| Crystal | Space group | Case | Theory | Remark | Result | experiment |
|---|---|---|---|---|---|---|
| Co3Fe | Pm-3m | - | DFT (PBE) | - | electronic density of states near the Fermi level (within about 0.2 eV) 1.102 states/eV per atom; mean Fermi speed 3.163 10⁵ m/s; spin polarisation of the electronic states near the Fermi level -49.01 %; largest atomic spin magnetic moment 2.498 μ_B | - |
| PdTl2Si2 | P-3m1 | - | DFT-LDA | - | enthalpy of formation 0.15 eV/atom | - |
| MoB | #141 | - | DFT (r2SCAN) | - | lattice constant a 3.119 Å; unit-cell parameter c 16.98 Å; D_calc 8.587 g/cm3; average distance from each atom to its closest neighbor 2.092 Å; shortest B nearest-neighbour distance 1.867 Å; longest B–neighbour distance in the first coordination sphere 1.867 Å | a = 3.11 Å (MoB type), density 8.77 g/cm³ (α, tetragonal, theoretical density) |
| Zr3TiO8 | #121 | biaxially strained by +1% in the (001) plane | DFT (PBE) | - | lattice constant a 5.121 Å; unit-cell parameter c 10.49 Å; D_calc 5.425 g/cm3; average distance from each atom to its closest neighbor 1.999 Å; shortest O nearest-neighbour distance 1.865 Å; longest O–neighbour distance in the first coordination sphere 2.232 Å | - |
| orthorhombic NaOH | - | -1% [100] uniaxial strain | DFT (PBE) | - | lattice constant a 3.402 Å; b lattice parameter 11.64 Å; unit-cell parameter c 3.430 Å; D_calc 1.956 g/cm3; average distance from each atom to its closest neighbor 1.426 Å; shortest Na nearest-neighbour distance 2.339 Å | NaOH (alpha, orthorhombic, Cmcm): a = 3.404 Å (300 K, Cmcm setting, synchrotron powder X-ray diffraction, on the paper's own axes); unstrained NaOH (Cmcm): density 2.03 g/cm³ |
| Mn3FeSb4 | #10 | - | SevenNet-l3i5 (machine-learned potential) | - | lowest optical-branch frequency at the BZ center (negative for an imaginary mode) 45.68 cm^-1 | - |
| MgSn2CdO4 | #6 | - | DFT-LDA | - | atomic volume 15.8 A^3/atom | - |
| cubic NaNbO3 | - | - | HSEsol | - | calculated E_g^dir 3.667 eV | NaNbO3 (Pbcm): smallest direct gap 4.45 eV (295 K, spectroscopic ellipsometry) |
| SnAl2HfO6 | #123 | 6 GPa | HSE06@PBE | - | calculated E_g^dir 3.169 eV | - |
| C54 TiSi2 | Fddd | +3.6% biaxial strain in the (001) plane | MACE-MPA-0 (machine-learned potential) | - | atomic volume 14.8 A^3/atom | unstrained TiSi2 (Fddd): volume 14.14 Å³/atom (diffraction) |
| CdZnS2 | #186 | - | DFT (PBEsol) | doubtful: it includes the strain energy of another functional's geometry | enthalpy of formation -0.69 eV/atom | - |
| PbSnSbBi | R3m | - | AM05 | doubtful: it relaxed to a cell whose proportions differ from the given one's by over 8% | atomic volume 34.3 A^3/atom | - |
| Pt5Rh3 | #139 | (001) plane strained biaxially by +1%, remaining dimensions unchanged | DFT (PBEsol) | - | electronic density of states near the Fermi level (within about 0.2 eV) 1.798 states/eV per atom; ΔE vs. the undeformed cell 5.661 meV atom⁻¹; mean biaxial stress (tension positive) 5.973 GPa | - |
| Li5TaO5 | #12 | - | DFT (r2SCAN) | doubtful | effective mass of electrons 0.95 mₑ | - |
| InAlP2 | F-43m | - | GFN1-xTB (tight binding) | - | atomic volume 23.8 A^3/atom | - |
| Ba2LaCu3O7 | Pmmm | -1% uniaxial strain along [001] | DFT (PBE) | - | calculated energy band gap 0.00 eV | - |
| RbLaS2 | R-3m | - | DFT (r2SCAN) | - | atomic volume 30.8 A^3/atom | volume 30.54 Å³/atom (293 K, diffraction) |
| MgZn4S5 | #160 | (0001) plane strained biaxially by +3%, remaining dimensions unchanged | PBE0 | - | calculated E_g^dir 3.698 eV | - |
| TaSnSe4 | - | sheet | DFT (r2SCAN) | - | electronic density of states near the Fermi level (within about 0.2 eV) 0.243 states/eV per atom | - |
| Ti2TaWCo8 | #160 | biaxially strained by +2% in the (0001) plane | SevenNet-0 (machine-learned potential) | - | ΔE vs. the undeformed cell 8.685 meV atom⁻¹; mean biaxial stress (tension positive) 5.452 GPa | - |
| BaSrTi2O6 | #25 | (100) plane strained biaxially by +1%, remaining dimensions unchanged | rigid-ion Morse (force field) | doubtful | ΔE vs. the undeformed cell 2.679 meV atom⁻¹; mean biaxial stress (tension positive) 3.390 GPa | - |
| YTi2NbO8 | I-4 | - | DFT (PBEsol) | - | enthalpy of formation -3.10 eV/atom | - |
| Ti5SiC6 | #157 | - | DFT-LDA | - | electronic density of states near the Fermi level (within about 0.4 eV) 0.119 states/eV per atom | - |
| RuNiGa2 | #123 | sheared by +1.5% between the [100] and [001] axes | DFT-LDA | - | average distance from each atom to its closest neighbor 2.503 Å; shortest Ni nearest-neighbour distance 2.493 Å; longest Ni–neighbour distance in the first coordination sphere 2.971 Å | - |